First-principles data

Zr3O (P6322, No. 182), biaxially strained by +0.5% in the (10-10) plane; MACE-MPA-0 (machine-learned potential); energy relative to the unstrained cell: 0.627 meV/atom; mean in-plane stress, positive in tension: 1.091 GPa
rock-salt CdTe (Fm-3m); PBE; longitudinal speed of sound in a polycrystal: 3.244 km/s; transverse speed of sound in a polycrystal: 1.677 km/s; elastic Debye temperature: 182.6 K; vs measured: CdTe (phase not stated): Debye temperature = 158 K (bulk value); CdTe (zincblende, F-43m): longitudinal speed of sound = 3.4 km/s (300 K), transverse speed of sound = 1.7 km/s (300 K)
AuSbAsBr (P3m1, No. 156), external pressure of 2 GPa; PBE; lattice constant a: 3.847 Å; lattice constant c: 22.53 Å; density: 8.167 g/cm³; mean distance to the nearest neighbour: 2.801 Å
SnPt2Si (Pmn21, No. 31), biaxially strained by +1% in the (001) plane; PBEsol; volume: 17.2 Å³/atom
phenacite-type Ge3N4, +2.4% axial strain in the [0001] direction; PBE; lattice constant a: 8.084 Å; lattice constant c: 3.186 Å; density: 5.045 g/cm³; mean distance to the nearest neighbour: 1.855 Å; shortest distance from Ge to its first shell of neighbours: 1.850 Å; longest distance from Ge to its first shell of neighbours: 1.874 Å; vs measured: unstrained Ge3N4 (P63/m): a = 8.038, c = 3.074 Å (powder); unstrained Ge3N4 (rhombohedral, R-3): density = 5.25 g/cm³ (pycnometry)
Nb2TaC3 (Immm, No. 71); PET-OMAD-S (machine-learned potential); volume: 11.0 Å³/atom
Ti2SiO6 (C2, No. 5), -3% uniaxial deformation along [001], cell otherwise fixed; r²SCAN (remark: doubtful); hole mass (harmonic mean over directions): 2.165 m_e
Mg5S2Se3 (I-4m2, No. 119); PBE; shear modulus (Hill average): 17.56 GPa; Young's modulus (Hill average): 47.08 GPa; elastic constant C11: 78.82 GPa; elastic constant C12: 26.84 GPa; elastic constant C13: 42.67 GPa
PdPtLi4F12 (R-3m, No. 166); PBE0@PBE; calculated smallest direct gap: 4.545 eV
K4NaAgCl6 (Cmmm); HSE06@PBE; calculated band gap: 4.28 eV
HgCd5Te6 (P3m1, No. 156); PBEsol; elastic constant C33: 70.75 GPa; elastic constant C44: 11.36 GPa; Poisson's ratio (Hill average): 0.351; longitudinal speed of sound in a polycrystal: 3.102 km/s; transverse speed of sound in a polycrystal: 1.488 km/s; elastic Debye temperature: 153.4 K
SnGe (F-43m, No. 216); PBEsol; shear modulus (Hill average): 28.09 GPa; Young's modulus (Hill average): 69.85 GPa; elastic constant C11: 72.32 GPa; elastic constant C12: 31.91 GPa; elastic constant C44: 35.02 GPa
Co6YCeB4 (P6/mmm, No. 191); MACE-MPA-0 (machine-learned potential); formation energy: -0.48 eV/atom
Zr3HfO8 (Immm, No. 71); PBE; hole mass (harmonic mean over directions): 2.041 m_e
NiFeMn (I4mm, No. 107), +2.25% axial strain in the [001] direction; r²SCAN (remark: not the ground state); density of states within about 0.2 eV of the Fermi level: 0.582 states/eV per atom; mean Fermi velocity: 4.439 10⁵ m/s; spin polarisation near the Fermi level: -34.22 %; largest spin moment on one atom: 3.257 μB
Ga3InO6 (Cm, No. 8), -1% axial strain in the [001] direction; PBE; energy relative to the unstrained cell: 0.393 meV/atom; uniaxial stress, positive in tension: -1.082 GPa
HfWTe4 (P2/m); HSEsol; calculated band gap: 0.00 eV
Be3HgS2Se2 (Pmm2, No. 25), biaxially strained by -1% in the (010) plane; PBEsol (remark: doubtful); hole mass (harmonic mean over directions): 0.630 m_e
half-Heusler CuMgSb; PBEsol (remark: without LO-TO splitting); highest zone-center phonon frequency: 217 cm-1
GeSiO4 (F-43m, No. 216), external pressure of 5 GPa; PBE (remark: doubtful); hole mass (harmonic mean over directions): 1.710 m_e
Ni3PdSi4 (Amm2, No. 38); PBEsol; volume: 12.0 Å³/atom
pyrite-type PtAs2; r²SCAN; volume: 18.1 Å³/atom; vs measured: volume = 17.70 Å³/atom (diffraction)
cubic KCdF3 (Pm-3m); WC; bulk modulus: 61 GPa
PdPtCo2 (P4mm, No. 99); EAM (force field) (remark: without LO-TO splitting); highest zone-center phonon frequency: 254 cm-1